compound & space group & case & method & result & experiment \\
\hline
Hg4S2SeTe & P3m1 & - & PBE & volume per atom 30.3 A^3/atom & - \\
Sc & Fm-3m & - & AM05 & volume per atom 23.8 A^3/atom & volume 23.41 Å³/atom (diffraction) \\
SrCd & R-3m, rhombohedral & - & PBEsol & density of states N(E) averaged over approximately E_F ± 0.2 eV 0.777 states/eV per atom & - \\
NbSnTe4 & P3m1, trigonal & under biaxial strain of +1.5% in the (0001) plane & rVV10 & density of states N(E) averaged over approximately E_F ± 0.2 eV 0.879 states/eV per atom; strain-induced change in total energy 2.979 meV/atom; average in-plane stress (tensile positive) 0.978 GPa & - \\
HfGe2TaO8 & C222 & - & MACE-MPA-0 (machine-learned potential) & volume per atom 12.7 A^3/atom & - \\
Nd2CuS4 & I4/mmm, tetragonal & - & PBEsol & calculated density 5.664 g/cm3; mean nearest-neighbour (NN) spacing 2.480 Å; length of lattice vector a 4.356 Å; lattice constant c 14.84 Å; Nd-site bond length averaged over the 9 nearest neighbours 3.022 Å & - \\
pseudobrookite-type MgTi2O5 & - & under biaxial strain of -2% in the (001) plane & PBE & length of lattice vector a 3.678 Å; lattice parameter b 9.619 Å; lattice constant c 10.30 Å; calculated density 3.647 g/cm3; mean nearest-neighbour (NN) spacing 1.878 Å; d_min(Mg–first shell) 2.003 Å & MgTi2O5 (Cmcm): a = 3.739, b = 9.719, c = 10.016 Å (powder XRD, on the paper's own axes); unstrained MgTi2O5 (Cmcm): density 3.58 g/cm³ \\
HfZrSi4N8 & Pm, monoclinic & - & PBEsol & Zr-site bond length averaged over the 4 nearest neighbours 2.023 Å & - \\
cubic perovskite PbTiO3 & - & - & LDA & calculated smallest valence-to-conduction band gap at the same k-point 1.625 eV & - \\
D03 Fe3Ga & Fm-3m, cubic & ferromagnetic (110) planes stacked antiferromagnetically & revPBE & volume per atom 12.2 A^3/atom & Fe3Ga (Pm-3m): volume 12.45 Å³/atom (diffraction) \\
ScInGa2O6 & R3, rhombohedral & -1% uniaxial deformation along [1-100] & PBEsol & calculated smallest valence-to-conduction band gap at the same k-point 2.974 eV & - \\
WGeSi & I4mm, tetragonal & - & r2SCAN & density of states N(E) averaged over approximately E_F ± 0.2 eV 0.096 states/eV per atom & - \\